Simulation summary

At the WC level, the (110) surface of GeSiO4 [No. 20] (film thickness 15.0 Å) shows an ionisation energy of 8.27 eV.
According to r2SCAN, the (101) surface of Na2Zn [I4/mcm] (6.7 Å film) (remark: doubtful) has a D(E) averaged from about 0.2 eV below to about 0.2 eV above EF of 0.500 states/eV per atom.
At the PBE level, N replacing S (NS) (next to 1 Mo and 2 Re) in MoReS2Te2 [No. 44] (25% N doping) (remark: doubtful: the average over energy may be far from the value at the Fermi level itself, and can even change the other way) shows a D(E) averaged from about 0.4 eV below to about 0.4 eV above EF of 0.484 states/eV per atom.
According to PBEsol, Cd replacing Al (CdAl) (site 2 of 2) in GaAl3As4 [No. 164] (1 out of 12) has a substitution energy of 1.07 eV.
According to WC, neutral antisite C on the Si sublattice (CSi) (site 2 of 3) in 6H-SiC [No. 186] (48-site supercell) has a calculated width of the largest electronic gap close to EF of 1.756 eV and a calculated E_LUMO − E_HOMO of 1.756 eV. Measurements on undoped SiC (6H, P63mc) find a band gap of 3.0 eV (indirect).
At the PBEsol level, Na2In3SnPb2 [No. 47] shows a calculated band-gap energy of 0.00 eV.
According to PBEsol, the (100) surface of CrCS [No. 31] (film thickness 7.2 Å) (remark: doubtful: the cell's symmetry or starting geometry may have kept it from a lower structure) has a calculated band-gap energy of 0.00 eV.
At the PBEsol level, GaAl2N3 [No. 8] shows a calculated width of the largest electronic gap close to EF of 3.258 eV and a calculated E_LUMO − E_HOMO of 3.258 eV. In the lab, GaAl2N3 (alloy, P63mc) shows a band gap of 4.87 eV (film, optical transmittance and reflectance).
At the PBE level, B replacing Si (BSi) (site 2 of 4) in SnSi4C5 [No. 160] (1 out of 12) shows an a-axis length of 3.163 Å, a unit-cell edge length c of 39.26 Å, an average nearest-neighbor distance at the 4-coordinate dopant site of 1.792 Å and a ΔV/V (per-atom volumes) of -2.288 %.
According to LDA, Ga4As2BrCl [No. 6] has a volume per atom of 26.0 Å³ per atom.
According to SCAN, Si3C [R3m] has a D(E) averaged from about 0.4 eV below to about 0.4 eV above EF of 0.162 states/eV per atom.
According to MACE-MPA-0 (machine-learned potential), the (001) surface of SiSn [Pmma] (18.1 Å film, hydrogen-capped) has a surface energy referenced to the bulk and molecular H2 of 0.874 J m-2.
At the LDA level, the (11-20) surface of TaN [No. 187] (film thickness 8.7 Å) shows an average nearest-neighbour interatomic distance of 2.126 Å, a slab thickness d between the centres of the outermost atoms of 7.088 Å and a minimum distance between any two atoms of 2.030 Å.
According to PET-OMAD-S (machine-learned potential), LiBC5 [No. 38] has a formation energy of -0.14 eV atom⁻¹.
At the PBEsol level, the (110) surface of zincblende GaN (film thickness 8.1 Å) shows a surface formation energy of 1.95 J m-2.
According to LDA, Ag2Al2SeS3 [No. 5] has a conduction-band effective mass of 0.18 m0.